Computed values

[HSEsol] rock-salt SnTe, (001) surface, 19.2 Å thin film (remark: doubtful: the step to a band edge, which was taken from another method's bands, may not hold here): calculated smallest direct gap = 0.754 eV [experiment: bulk SnTe (rock salt, Fm-3m): band gap 0.18 eV]
[GGA-PBEsol] monoclinic PdPt₂Co₃O₆ (C2/m, #12), (010) surface, 8.4 Å thin film: mean distance to the nearest neighbour = 1.887 Å, distance between the film's outermost nuclei = 6.989 Å, shortest distance between two atoms = 1.823 Å
[HSE06@PBE] trigonal HfSSe (P3m1, #156), 2D sheet, 1L: calculated smallest direct gap = 2.596 eV
[GGA-PBEsol] trigonal Hg₃SSeTe (P3m1, #156): calculated band gap = 0.00 eV
[GGA-PBEsol] hexagonal TiCrN₂ (P-6, #174): calculated band gap = 0.00 eV
[GGA-PBE] orthorhombic TiW (Cmmm, #65), (010) surface, 11.4 Å thin film: density of states within about 0.2 eV of the Fermi level = 1.450 states/eV per atom
[r²SCAN] Na4Se5S (Cm) (remark: doubtful): electron effective mass = 0.43 m_e
[PBE+D3(BJ)] MoReS4 (C2/m), sheet, 3 layers: density of states within about 0.2 eV of the Fermi level = 0.457 states/eV per atom
[GGA-PBE] CuPt-ordered In₂PAs, (11-20) surface, 4.3 Å thin film: surface energy = 0.41 J/m2
[PET-OMat-S (machine-learned potential)] wurtzite GaN (P63mc), neutral N interstitial, 36-atom cell, Ga-rich: formation energy = 5.34 eV
[PET-MAD-S 1.6 (machine-learned potential)] ZnAg3 (Imm2): formation energy = -0.02 eV/atom
[r²SCAN+rVV10] 3R-MoS₂: hole mass (harmonic mean over directions) = 0.657 m_e [experiment: MoS2 (2H, P63/mmc): hole mass 0.8 m_e (in the basal plane, 20 K, ARPES)]
[RPBE] bcc Mo: calculated band gap = 0.00 eV [experiment: band gap 0 eV (a metal, no gap)]
[SevenNet-l3i5 (machine-learned potential)] InGaBi2 (P42/nmc), (001) surface, 9.9 Å film: surface energy = 0.11 J/m2
[GGA-PBE] trigonal CaBe₂CS (P3m1, #156): lattice constant a = 3.432 Å, lattice constant c = 6.351 Å, density = 2.619 g/cm³, mean distance to the nearest neighbour = 2.032 Å, shortest distance between two atoms = 1.728 Å
[EAM (force field)] face-centered cubic Ru, (111) surface, 6.5 Å thin film: surface energy = 2.67 J/m2